Calculated properties

According to LDA, HInO2 (space group Pa-3) (started as P213) has a density of 6.680 g cm⁻³, an average nearest-neighbor distance of 1.450 Å, a unit-cell parameter a of 5.278 Å and a shortest interatomic distance involving In of 2.178 Å. As measured, it has a = 5.315 Å (powder, X-ray diffraction). As measured, HInO2 (Pmn21) has a density of 6.25 g/cm³ (X-ray density). At the PBEsol level, BiAlO$_3$ (space group R3m) shows a density of 8.419 g cm⁻³, an average nearest-neighbor distance of 1.946 Å, a unit-cell parameter a of 5.370 Å, a c of 6.728 Å and an average nearest-neighbor distance at the 6-coordinate Al site of 1.921 Å. Experimentally, BiAlO3 (perovskite, R3c) has a density of 8.201 g/cm³ (from unit-cell volume). At the r²SCAN level, Na$_2$Hf$_3$Cl$_8$ (space group R3m) shows a density of 4.829 g cm⁻³, an average nearest-neighbor distance of 2.606 Å, a unit-cell parameter a of 7.052 Å, a c of 20.72 Å and an average nearest-neighbor distance at the 8-coordinate Hf site of 2.683 Å. According to PBEsol, Nb3VC4 (space group Pm-3m) has a density of 7.445 g cm⁻³, an average nearest-neighbor distance of 2.192 Å, a unit-cell parameter a of 4.384 Å and an average nearest-neighbor distance at the 6-coordinate Nb site of 2.192 Å. At the PBE level, ZnCdTe$_2$ (space group P-4m2) shows a density of 5.487 g cm⁻³, an average nearest-neighbor distance of 2.736 Å, a unit-cell parameter a of 4.511 Å, a c of 6.440 Å and an average nearest-neighbor distance at the 4-coordinate Zn site of 2.699 Å. According to PBE, GeSi3O8 (space group C2/m) has a density of 4.663 g cm⁻³, an average nearest-neighbor distance of 1.787 Å, a unit-cell parameter a of 8.582 Å, a lattice constant b of 5.494 Å, a c of 4.303 Å and a lattice angle β of the conventional cell of 90.50 degrees. According to PBEsol, Hg$_2$Cd$_2$O$_3$S (space group P4/mmm) has a density of 9.481 g cm⁻³, an average nearest-neighbor distance of 2.309 Å, a unit-cell parameter a of 3.556 Å, a c of 9.779 Å and an average nearest-neighbor distance at the 6-coordinate Hg site of 2.491 Å. At the PBEsol level, NbSn (space group P6$_3$mc) shows a density of 6.985 g cm⁻³, an average nearest-neighbor distance of 2.668 Å, a unit-cell parameter a of 4.693 Å, a c of 10.55 Å and an average nearest-neighbor distance at the 4-coordinate Nb site of 2.733 Å. At the PBE level, SnZn$_4$O$_5$ (space group R3m) shows a density of 5.657 g cm⁻³, an average nearest-neighbor distance of 2.032 Å, a unit-cell parameter a of 3.305 Å, a c of 42.84 Å and an average nearest-neighbor distance at the 4-coordinate Sn site of 2.335 Å. At the PBEsol level, α-quartz germanium dioxide shows a density of 4.246 g cm⁻³, an average nearest-neighbor distance of 1.754 Å, a unit-cell parameter a of 4.990 Å, a c of 5.692 Å and an average nearest-neighbor distance at the 4-coordinate Ge site of 1.756 Å. Measurements on it find a density of 4.228 g/cm³ (α-quartz type, 298 K) and a = 4.972, c = 5.648 Å (quartz type). According to PBEsol, WAg (space group Cmmm) has a density of 15.12 g cm⁻³, an average nearest-neighbor distance of 2.652 Å, a unit-cell parameter a of 3.201 Å, a lattice constant b of 4.230 Å, a c of 4.730 Å and an average nearest-neighbor distance at the 14-coordinate Ag site of 2.938 Å. According to PBEsol, GaInAsSb (space group Pmm2) has a density of 5.572 g cm⁻³, an average nearest-neighbor distance of 2.582 Å, a unit-cell parameter a of 4.287 Å, a lattice constant b of 4.327 Å, a c of 6.125 Å and an average nearest-neighbor distance at the 4-coordinate In site of 2.711 Å. At the PBEsol level, Zr$_2$PtNiSi$_2$ (space group P2$_1$/m) shows a density of 8.880 g cm⁻³, an average nearest-neighbor distance of 2.499 Å, a unit-cell parameter a of 6.508 Å, a lattice constant b of 3.837 Å, a c of 7.375 Å and a lattice angle β of the conventional cell of 90.79 degrees. At the PBE level, Pt$_2$AlO$_4$ (space group Fd-3m) shows a density of 9.583 g cm⁻³, an average nearest-neighbor distance of 1.941 Å, a unit-cell parameter a of 8.737 Å and an average nearest-neighbor distance at the 6-coordinate Pt site of 2.221 Å. At the PBE level, Na$_2$BaSnO$_4$ (space group P-6m2) shows a density of 4.204 g cm⁻³, an average nearest-neighbor distance of 2.197 Å, a unit-cell parameter a of 4.184 Å, a c of 9.534 Å and an average nearest-neighbor distance at the 3-coordinate Ba site of 2.416 Å. At the PBEsol level, BaSrZr$_2$O$_6$ (space group P4/mmm) shows a density of 5.816 g cm⁻³, an average nearest-neighbor distance of 2.249 Å, a unit-cell parameter a of 5.881 Å, a c of 4.156 Å and an average nearest-neighbor distance at the 6-coordinate Zr site of 2.079 Å.